Simulation summary

Q: What does DFT (LDA) give for a two-dimensional (2D) nanosheet of cadmium iodide (CdI2) (biaxially strained in plane by -0.8%)?
A: The theoretical minimum direct energy gap is 2.630 eV.

Q: What does PET-MAD-S 1.6 (machine-learned potential) give for VMnP2 (Pmn21, orthorhombic) (-2% strain applied along the [100] axis)?
A: The elastic strain energy is 4.268 meV/atom and the axial stress under uniaxial loading (tensile positive) is -5.551 GPa.

Q: What does DFT-PBEsol give for BST50 (BaSrTi2O6) (Amm2, orthorhombic) (uniaxial [100] strain of +1%, laterally clamped)?
A: The theoretical band gap is 2.01 eV.
When Ba0.5Sr0.5TiO3 (alloy, Pm-3m) is measured, the optical gap is 3.96 eV (film).

Q: What does DFT (LDA) give for NiCo2 (I4/mcm, tetragonal)?
A: The theoretical band gap is 0.00 eV.

Q: What does revPBE give for Ni2WTi (P4/mmm, tetragonal) (at the lattice parameters of TiWRu2)?
A: The N(E) within ~0.2 eV of EF is 1.549 states/eV per atom and the average electron speed at the Fermi level is 2.296 10⁵ m/s.

Q: What does AM05 give for antifluorite rubidium sulfide (Fm-3m, cubic) (P = 6 GPa)?
A: The mean atomic volume is 31.4 Å³/atom.
Experiment gives Rb2S (Fm-3m) at ambient pressure a volume of 37.31 Å³/atom (diffraction).

Q: What does DFT-PBE give for ZrHf3N4 (Pm-3m, cubic)?
A: The N(E) within ~0.2 eV of EF is 0.330 states/eV per atom, the isotropic shear modulus μ (Hill approximation) is 154.1 GPa, the E_VRH is 387.3 GPa, the C11 is 567.9 GPa, the C12 is 113.4 GPa and the C44 is 118.3 GPa.

Task: estimate the DFT-PBE result for Li2VNbO6 (P4/m) (remark: doubtful).
Answer: conduction-band effective mass 0.48 m_0

Task: estimate the SevenNet-l3i5+D3(BJ) (machine-learned potential) result for CdZn4Se5 (R3m).
Answer: mean atomic volume 23.8 Å³/atom

Q: What does MS2 give for SnSi3O8 (C2/m)?
A: The theoretical minimum direct energy gap is 3.898 eV.

Task: estimate the MACE-MPA-0 (machine-learned potential) result for Bi2Ba3O6 (I4/mmm, tetragonal) (remark: without LO-TO splitting).
Answer: highest Γ-point phonon frequency 538 cm⁻¹

Task: estimate the MACE-MPA-0 (machine-learned potential) result for příbramite (copper antimony diselenide) (biaxially strained by -1.5% in the (001) plane).
Answer: elastic strain energy 2.332 meV/atom and half-trace of the in-plane stress tensor (compression negative) -1.020 GPa

Q: What does PBE+U give for Fe2LuSrO5 (Pmma, orthorhombic)?
A: The lattice parameter a is 7.758 Å, the cell length b is 3.902 Å and the unit cell dimension c is 7.579 Å.

Q: What does CHGNet 0.3.0 (machine-learned potential) give for chromium arsenate (CrAsO4) (I-4, tetragonal) (at the lattice parameters of AlAsO4)?
A: The lowest optical-branch frequency at the BZ center (negative for an imaginary mode) is -154.0 cm⁻¹.

Task: estimate the HSE06@PBE result for Sr2OCl2 (Cmmm, orthorhombic) (at the lattice parameters of Ba2OCl2).
Answer: theoretical band gap 4.56 eV

Q: What does HSE06@PBE give for KO3Br (R3m, rhombohedral)?
A: The theoretical band gap is 4.86 eV.

Q: What does DFT-r2SCAN give for Al6Ti2Ta (C222, orthorhombic)?
A: The N(E) within ~0.2 eV of EF is 0.992 states/eV per atom.

Q: What does DFT-PBE give for Ga3PAs2 (I-4m2)?
A: The lowest optical-branch frequency at the BZ center (negative for an imaginary mode) is 72.90 cm⁻¹.

Q: What does DFT-PBE give for CdHgCs4Te2 (R-3m, rhombohedral) (biaxially strained by +2% in the (0001) plane) (remark: doubtful: the k-points may have missed a band edge, or a crossing of bands)?
A: The theoretical band gap is 1.69 eV.

Q: What does DFT-PBE give for C15 NbCo2 (Fd-3m)?
A: The mean atomic volume is 12.6 Å³/atom.
As measured, NbCo2 (Fd-3m) has a volume of 12.95 Å³/atom (diffraction).

Task: estimate the DFT-r2SCAN result for Mn9Sr4O17 (C2, monoclinic).
Answer: maximum site-projected spin moment 4.240 μ_B

Task: estimate the DFT-r2SCAN result for ZnCdEu2 (P4/mmm, tetragonal) (P = 3 GPa).
Answer: net magnetic moment μ 3.51 μB per atom

Q: What does DFT (LDA) give for InNaSe2 (R-3m, rhombohedral) (+2.4% strain applied along the [1-100] axis)?
A: The theoretical band gap is 0.81 eV.

Q: What does SCAN give for NbBiBa2O6 (P4/mmm, tetragonal)?
A: The mean atomic volume is 15.9 Å³/atom.

Task: estimate the PBE+U result for CsRb2FeF5 (P4/mbm).
Answer: maximum site-projected spin moment 3.770 μ_B

Q: What does DFT-PBEsol give for CuAl2 (P-3m1, trigonal) (biaxially strained by +3% in the (11-20) plane)?
A: The lattice parameter a is 2.888 Å, the unit cell dimension c is 6.348 Å, the crystal density is 4.383 g/cc, the avg. NN distance rNN is 2.581 Å, the minimum first-shell coordination distance d_min of Cu is 2.581 Å and the maximum first-shell Cu–neighbour separation r_max is 2.888 Å.
In experiments on unstrained CuAl2 (θ, I4/mcm), the density is 4.36 g/cm³.

Q: What does DFT-PBE give for InTe2 (P-3m1)?
A: The N(E) within ~0.2 eV of EF is 0.579 states/eV per atom.

Q: What does DFT-PBE give for Ta3CN2 (Amm2, orthorhombic) (biaxially strained by -1.5% in the (001) plane, cell otherwise fixed)?
A: The N(E) within ~0.2 eV of EF is 0.216 states/eV per atom, the elastic strain energy is 12.66 meV/atom and the half-trace of the in-plane stress tensor (compression negative) is -11.69 GPa.

Q: What does DFT-PBE give for magnesium tin nitride (MgSnN2) (P3m1, trigonal) (at the lattice parameters of MgGeN2)?
A: The C33 is 317.7 GPa and the C44 is 29.26 GPa.

Q: What does DFT-PBEsol give for Li2GeO3 (Cmc21) (-2.4% biaxial strain in the (001) plane)?
A: The lattice parameter a is 9.381 Å, the cell length b is 5.333 Å, the unit cell dimension c is 4.936 Å, the crystal density is 3.618 g/cc, the avg. NN distance rNN is 1.795 Å and the minimum first-shell coordination distance d_min of Li is 1.893 Å.
Experimentally, Li2GeO3 (Cmc21) has a = 9.634, b = 5.481, c = 4.843 Å (diffraction, on the paper's own axes). Experimentally, unstrained Li2GeO3 (orthorhombic, Cmc21) has a density of 3.53 g/cm³.

Task: estimate the DFT-PBE result for MoHfO5 (I4mm, tetragonal) (P = 7.5 GPa).
Answer: theoretical band gap 1.12 eV

Q: What does PET-OMat-S (machine-learned potential) give for cubic PbZrO3 (Pm-3m) (remark: without LO-TO splitting)?
A: The highest Γ-point phonon frequency is 517 cm⁻¹.